In the lab, ScIr2 (Fd-3m) shows a formation enthalpy of -198.9 kJ/mol (powder, direct synthesis calorimetry). According to DFT (PBE), C15 ScIr2 has a formation enthalpy of -0.75 eV per atom.
Measurements on NaBr (Fm-3m) find a formation enthalpy of -361.4 kJ/mol (B1, 298 K). According to LAK, B1 sodium bromide has a formation enthalpy of -1.81 eV per atom.
When SrC2 (I4/mmm) is measured, the formation enthalpy is -75 kJ/mol, or -0.259 eV/atom (298 K). At the HSEsol level, tetragonal strontium carbide shows a formation enthalpy of 0.03 eV per atom.
Experiment gives Co2VGa (Fm-3m) a formation enthalpy of -113.6 kJ/mol (powder, 298 K, high-temperature direct synthesis calorimetry). According to DFT (PBEsol), Heusler Co2VGa has a formation enthalpy of -0.34 eV per atom.
At the SCAN level, monoclinic Li2In2SiS6 [Cc, no. 9] shows a formation enthalpy of -1.04 eV per atom.
Measurements on Li2ZrO3 (C2/c) find a formation enthalpy of -1762 kJ/mol, or -3.044 eV/atom (298 K, Kubaschewski's thermochemical tables). At the HSEsol level, monoclinic lithium zirconate [C2/c, no. 15] shows a formation enthalpy of -2.90 eV per atom.
At the r2SCAN+D3 level, cubic Laves phase ytterbium dialuminide shows a formation enthalpy of -0.50 eV per atom.
According to PBE+D3, monoclinic Na2In2SiS6 [Cc, no. 9] has a formation enthalpy of -0.88 eV per atom.
At the MS2 level, orthorhombic BaLa2In2Se7 [Pbam, no. 55] shows a formation enthalpy of -1.53 eV per atom.
In the lab, YCu (Pm-3m) shows a formation enthalpy of -39 kJ/mol. According to revPBE+D3, CsCl-type YCu has a formation enthalpy of -0.16 eV per atom.
Measurements on RuAl (Pm-3m) find a formation enthalpy of -120 kJ/mol. According to rev-vdW-DF2, B2 ruthenium aluminide has a formation enthalpy of -0.63 eV per atom.
At the rVV10 level, ScOs2 [P63/mmc] shows a formation enthalpy of -0.37 eV per atom.